| crystal | symmetry | system | method | remark | result | experiment |
|---|---|---|---|---|---|---|
| Ga3AlPAs3 | Amm2 | - | r2SCAN | - | formation energy from the elements -0.51 eV per atom | - |
| hexagonal lithium peroxide | - | biaxially strained by +0.8% in the (0001) plane | r2SCAN | - | atomic volume 8.0 Å3/atom | unstrained LiO (P63/mmc): volume 8.47 Å³/atom (diffraction) |
| MgZn4S4Te | R3m | - | r2SCAN | - | electron band mass 0.20 m_0 | - |
| ZrSn2S5Se | P3m1 | - | LDA | doubtful: it includes the strain energy of another functional's geometry | formation energy from the elements -0.83 eV per atom | - |
| Ta2SiC | P63/mmc | lattice fixed to that of Ta2GaC | r2SCAN | - | avg. NN distance r_NN 2.345 Å; ⟨d_NN⟩ (Si site, 12-fold coordination) 2.937 Å | - |
| Sr2Bi2O7 | Imma | uniaxial strain ε = -1.6% along [001] | CHGNet 0.3.0 (machine-learned potential) | - | frequency of the lowest Γ-point optical mode (negative values denote imaginary frequencies) -79.05 cm^-1 | - |
| HfOS | P4/nmm | - | PBEsol | - | atomic volume 13.1 Å3/atom | - |
| VTa4NbC6 | P3m1 | - | PBEsol | - | atomic volume 10.6 Å3/atom | - |
| BaAgP | P63/mmc | - | PET-OMAD-S (machine-learned potential) | - | atomic volume 25.2 Å3/atom | volume 25.76 Å³/atom (diffraction) |
| vanadium diselenide | R-3m | - | rVV10 | - | density of states within about 0.4 eV of the Fermi energy 0.688 states/eV per atom; spin polarization P close to the Fermi level 23.17 %; maximum spin magnetic moment on a single atom 0.809 Bohr magnetons | - |
| NbCu | P63/mmc | - | HSE06 | - | theoretical E_g 0.00 eV | - |
| KNaIn2I4 | P2/m | - | PET-OMAD-S (machine-learned potential) | - | bulk elastic modulus 15 GPa | - |
| Hf4NbMo | Cmmm | - | SevenNet-0 (machine-learned potential) | doubtful: it relaxed to a cell whose proportions differ from the given one's by over 8% | maximum zone-centre phonon frequency ω_max of the modelled cell 176.8 cm^-1; mixing energy relative to Hf5Mo and Nb5Mo in the Cmmm structure 38.52 meV per atom | - |
| TaV2Mo5 | I4/mmm | - | HSE06 | - | elastic stiffness c33 472.8 GPa; elastic stiffness c44 62.57 GPa; ν (Hill average) 0.342; aggregate compressional wave velocity V_P 6.025 km s⁻¹; transverse elastic wave velocity in the polycrystal 2.951 km s⁻¹; elastic-constant Debye temperature T_D 399.9 K | - |
| ordered TaW0.5Mo1.5 | Amm2 | - | rVV10 | doubtful: it includes the strain energy of another functional's geometry | formation energy from the elements -0.06 eV per atom | - |
| YLuV2Se8 | I-4 | biaxially strained by +0.75% in the (001) plane | r2SCAN | - | E_strained − E_unstrained 0.837 meV per atom; half-trace of the in-plane stress tensor (compression negative) 0.722 GPa | - |
| NiAl2 | Fm-3m | - | r2SCAN | - | formation energy from the elements -0.45 eV per atom | - |
| LaOsSi3 | I4mm | - | HSE06 | - | frequency of the lowest Γ-point optical mode (negative values denote imaginary frequencies) 126.0 cm^-1 | - |
| B3As2Sb | I-4m2 | pressurized to 10 GPa | WC | - | theoretical E_g 0.68 eV | - |
| ordered Zr0.5Hf0.5N | Pmmn | - | r2SCAN | - | atomic volume 11.8 Å3/atom | - |
| RuAl3 | Pmmn | - | r2SCAN | - | theoretical E_g 0.00 eV | - |
| manganese ditelluride | P-3m1 | - | LDA | - | net magnetic moment μ 0.72 Bohr magnetons per atom | - |
| 27R-SiC | R3m | -3% uniaxial strain along [1-100] | PBEsol | - | theoretical E_g (direct) 2.991 eV | unstrained SiC (3C, F-43m): smallest direct gap 6.0 eV (298 K) |
| YCo2SiAs | Fmm2 | - | PBEsol | - | net magnetic moment μ 0.15 Bohr magnetons per atom | - |